First-principles data

1. Ga2Sb2Te5 (R3m): HSE06 theoretical bandgap 0.7 eV
2. cubic BiCuBa<sub>2</sub> (#225): HSE06 theoretical bandgap 0.5 eV
3. rhombohedral Ca<sub>2</sub>NI (#166): HSE06 theoretical bandgap 3.3 eV
4. tetragonal NiLa<sub>4</sub>N<sub>4</sub> (#139): PBEsol theoretical bandgap 0.0 eV
5. tetragonal BiLaOS<sub>2</sub>: HSE06 theoretical bandgap 1.2 eV; vs observed: band gap = 1.0 eV (tetragonal layered, CeOBiS2 type, powder, diffuse reflectance)
6. trigonal NbAlBa<sub>2</sub>O<sub>6</sub> (#164): HSE06 theoretical bandgap 4.3 eV
7. cubic HgF<sub>2</sub> (#225): DD-r2SCANH with spin-orbit coupling theoretical bandgap 4.1 eV
8. Cs3AsO4 (Pnma): HSE06 theoretical bandgap 5.3 eV
9. cubic BiNaRb<sub>2</sub>F<sub>6</sub> (#225): r2SCAN+rVV10 theoretical bandgap 5.5 eV
10. cubic Tl<sub>2</sub>GeF<sub>6</sub> (#225): r2SCAN+rVV10 theoretical bandgap 5.1 eV
11. CaZn2O3 (R3m): HSE06 theoretical bandgap 3.1 eV
12. 4H-PbI<sub>2</sub>: DD-r2SCANH with spin-orbit coupling theoretical bandgap 2.5 eV; vs observed: PbI2 (P63mc): band gap = 2.49 eV (nanostructure, 27 nm, 4 K, band-edge exciton photoluminescence peak wavelength)